DFT results

When ordered Ge₀.₃₇₅Si₀.₆₂₅ in No. 160 is calculated with MACE-MPA-0 (machine-learned potential), the mean atomic volume is 21.4 Å3/atom.
When MnGa2S2Se2 in P1 is calculated with HSE06 hybrid DFT, the mean atomic volume is 24.0 Å3/atom.
When NiCoHfSi₃ in No. 160 ((0001)-plane biaxial strain: -0.5%) is calculated with PET-OMAD-S (machine-learned potential), the mean atomic volume is 14.2 Å3/atom.
When Ti4AlSb in P-1 is calculated with HISS, the mean atomic volume is 17.0 Å3/atom.
We ran r2SCAN+D3(BJ)-ATM on Ca₆S₅Se in No. 12 (at a pressure of 2 GPa) and found that its mean atomic volume is 22.5 Å3/atom.
When Hg₂Mg₂SSeTe₂ in No. 35 is calculated with PET-OMAD-S (machine-learned potential), the mean atomic volume is 29.5 Å3/atom.
We ran r2SCAN+SOC on Hg₂Cd₂MgTe₅ in No. 119 and found that its mean atomic volume is 34.9 Å3/atom.
We ran r2SCAN meta-GGA on La2Pt4ZnAg3 in C222 and found that its mean atomic volume is 20.5 Å3/atom.
When InGaPBi in No. 156 is calculated with r2SCAN meta-GGA, the mean atomic volume is 28.6 Å3/atom.
When HfZrO4 in P-4m2 is calculated with DFT-LDA, the mean atomic volume is 10.7 Å3/atom.
We ran r2SCAN meta-GGA on YLaO₃ in No. 148 and found that its mean atomic volume is 16.0 Å3/atom.
We ran HSE12 on Hf₂S in No. 194 and found that its mean atomic volume is 19.4 Å3/atom.
When YLaSbSe in No. 10 is calculated with MS-PBEl, the mean atomic volume is 29.4 Å3/atom.
We ran r2SCAN+SOC on Zn₂Pb₂STe₂Se in No. 6 and found that its mean atomic volume is 29.4 Å3/atom.
We ran GGA-PBEsol on In6GaP2As5 in R3m and found that its mean atomic volume is 26.6 Å3/atom.
We ran EAM (force field) on Ni3Au3Ag2 in Fmm2 and found that its mean atomic volume is 15.0 Å3/atom.
We ran PET-OMat-S+D3(BJ) (machine-learned potential) on Nb₂TiBaO₈ in No. 164 (+1.5% [112̄0] uniaxial strain) and found that its mean atomic volume is 17.3 Å3/atom.
When Mo2WRu3Ni6 in C2/m (-2.4% biaxial strain in the (001) plane) is calculated with GGA-PBEsol, the mean atomic volume is 11.9 Å3/atom.
When CaAgCuSi2 in I-4m2 (at 1.5 GPa) is calculated with GGA-PBEsol, the mean atomic volume is 16.9 Å3/atom.
When TaTi₃N in No. 221 is calculated with DFT-LDA, the mean atomic volume is 13.8 Å3/atom.
When GaTaHf in No. 46 is calculated with DFT-LDA, the mean atomic volume is 17.2 Å3/atom.
We ran HSE06 hybrid DFT on Ga₂VTa in No. 38 ((001)-plane biaxial strain: +1.6%) and found that its mean atomic volume is 15.6 Å3/atom.
We ran r2SCAN meta-GGA on Nb₅TaS₆ in No. 162 and found that its mean atomic volume is 15.5 Å3/atom.
When YIrP2 in I-4m2 is calculated with HSE06 hybrid DFT, the mean atomic volume is 17.9 Å3/atom.
When gray Se ((101̄0)-plane biaxial strain: -1%) is calculated with rev-vdW-DF2, the mean atomic volume is 25.1 Å3/atom. When unstrained Se (P3221) is measured, the volume is 27.10 Å³/atom (diffraction).
We ran DFT-LDA on Mg2HfZrN4 in P2/m and found that its mean atomic volume is 10.9 Å3/atom.
We ran MACE-MPA-0 (machine-learned potential) on In₂CdSiN₄ in No. 121 (at a pressure of 5 GPa) and found that its mean atomic volume is 13.5 Å3/atom.
We ran WC on ordered In₀.₇₅Al₀.₂₅Sb in No. 6 and found that its mean atomic volume is 33.4 Å3/atom.
We ran GGA-PBEsol on Ca2Au2SeTeF2 in P4mm and found that its mean atomic volume is 18.8 Å3/atom.
We ran GGA-PBEsol on CdPbCaO₂ICl in No. 8 and found that its mean atomic volume is 22.5 Å3/atom.
When ordered PbS₀.₄Se₀.₆ in No. 139 ((001)-plane biaxial strain: -1.5%) is calculated with HSE06 hybrid DFT, the mean atomic volume is 27.5 Å3/atom.
We ran GGA-PBEsol on Cd₂BaP₂ in No. 164 and found that its mean atomic volume is 24.8 Å3/atom.